In experiments on FeO (cubic, Fm-3m), the shear modulus is 46.8 GPa (single crystal, isotropic average from single-crystal constants, nonstoichiometric wüstite, zero-pressure value of linear fit, GHz ultrasonic interferometry). Within r2SCAN+U, FeO (space group P-1) is found to have a shear elastic modulus of 60 GPa and an E of 162 GPa.

Within r2SCAN+rVV10, the (013) facet of Sr2Bi2S5 (space group Pnma) is found to have a γ_surf of 0.54 J/m².

Within G0W0 from r2SCAN, before the exciton, PKU-5 (Al4B6O15) is found to have a one-shot GW bandgap before subtracting the exciton binding energy of 9.35 eV.

As measured, LiF (Fm-3m) has a shear modulus of 48.98 GPa (rock salt, 298 K, adiabatic, Hill average from single-crystal constants, ultrasonic pulse) and a Young's modulus of 116 GPa (cubic, polycrystal, 293 K). Within r2SCAN meta-GGA, rock-salt LiF is found to have a shear elastic modulus of 58 GPa and an E of 139 GPa.

Within r2SCAN meta-GGA, the (211) facet of Ti3SnO (space group Pm-3m) is found to have a γ_surf of 1.39 J/m².

Within AFQMC on cohesion (with the RPA's size correction), LiBeAsO4 (space group I-4) is found to have an E_coh (AFQMC) of 4.94 eV per atom and a fraction of the cohesive energy due to electron correlation of 38 %.

Ca3(AsO4)2 (space group R-3m) was studied in r2SCAN+rVV10, where its bulk modulus K equals 112 GPa.

Experimentally, CaZn(CO3)2 (R-3) has a density of 3.45 g/cm³ (minrecordite). minrecordite CaZn(CO3)2 was studied in r2SCAN+rVV10, where its ρ equals 3.54 g/cm3, its decomposition energy (negative if stable) equals 6 meV per atom and its cohesion energy equals 5.69 eV per atom.

Rb3BP2 (space group C2/c) was studied in r2SCAN meta-GGA, where its shear elastic modulus equals 8 GPa and its E equals 22 GPa.

KMgBr3 (space group P63/mmc) was studied in r2SCAN+rVV10, where its computed min. direct gap equals 4.56 eV.

The (114) facet of MnCuAl2 (space group I4/mmm) was studied in r2SCAN meta-GGA, where its γ_surf equals 1.39 J/m².

SrAgSF (space group P4/nmm) was studied in r2SCAN meta-GGA, where its bulk modulus K equals 65 GPa.

ZrMnAl (space group Amm2) was studied in the RPA on formation and cohesion (on r2SCAN's orbitals) (remark: from hcp Zr and α-Mn), where its ΔE_f^RPA equals -0.363 eV per atom.

Within r2SCAN meta-GGA, FePd6Au (space group P4/mmm) is found to have a net magnetization of 0.66 μ_B/atom.

TaNiP (space group Pnma) was studied in r2SCAN meta-GGA, where its shear elastic modulus equals 106 GPa and its E equals 277 GPa.

Within diffusion Monte Carlo on cohesion (with LDA's fixed nodes, against r2SCAN+rVV10), K2S (space group Fm-3m) is found to have a diffusion Monte Carlo correction to the cohesive energy of -0.05 eV per atom.

Within r2SCAN meta-GGA, Zr3N (space group P6322) is found to have an atomic volume of 18.3 Å³/atom.

Within r2SCAN+rVV10, rhombohedral Al4C3 (space group R-3m) is found to have a shear elastic modulus of 124 GPa and an E of 301 GPa.

Within r2SCAN+rVV10, YGa2 (space group P6/mmm) is found to have a ρ of 6.13 g/cm3, a decomposition energy (negative if stable) of -63 meV per atom, a cohesion energy of 4.26 eV per atom and a total DOS at the Fermi energy of 0.36 per eV per atom.

Within CCSD(T) on pairs of molecules (with Hartree-Fock, MP2 and D4 for the rest), SeOF2 (space group Pca21) is found to have a CCSD(T) lattice energy of 67.4 kJ/mol.

The (112) surface of MnCo2Ga4 (space group P4/mmm) was studied in r2SCAN meta-GGA, where its work function Φ equals 4.62 eV.

As measured, CsC2NS2O4F6 (C2/c) has a volume of 16.60 Å³/atom (diffraction). Within HSE06+D3, CsC2NS2O4F6 (space group C2/c) is found to have an atomic volume of 16.6 Å³/atom.

Within r2SCAN meta-GGA, La3Ni13B2 (space group P6/mmm) is found to have an E_f of -0.33 eV per atom.

Na4Ba3P4 (space group Immm) was studied in HSE06 hybrid DFT, where its computed min. direct gap equals 1.07 eV.

Within r2SCAN+rVV10, In2BiP (space group I-42d) is found to have an atomic volume of 31.0 Å³/atom.

AgMg2GaTe4 (space group I-42m) was studied in HSE06 hybrid DFT, where its computed min. direct gap equals 2.18 eV.

Within r2SCAN meta-GGA, CeFe2H6 (space group Cmmm) is found to have an E_f of -0.26 eV per atom.

SiTeS (space group C2/m) was studied in HSE06 hybrid DFT, where its computed min. direct gap equals 2.42 eV.

The (111) facet of TiCoBi (space group F-43m) (non-spin-polarized) was studied in r2SCAN meta-GGA (remark: may be polar), where its γ_surf equals 1.70 J/m².

Within r2SCAN meta-GGA, the (212) facet of Ba4OF6 (space group P-42m) is found to have a γ_surf of 0.37 J/m².

Ba8V7O22 (space group C2/m) was studied in r2SCAN+U, where its bulk modulus K equals 96 GPa.

Within r2SCAN+U, MnV2O5 (space group Cmcm) is found to have a bulk modulus K of 106 GPa.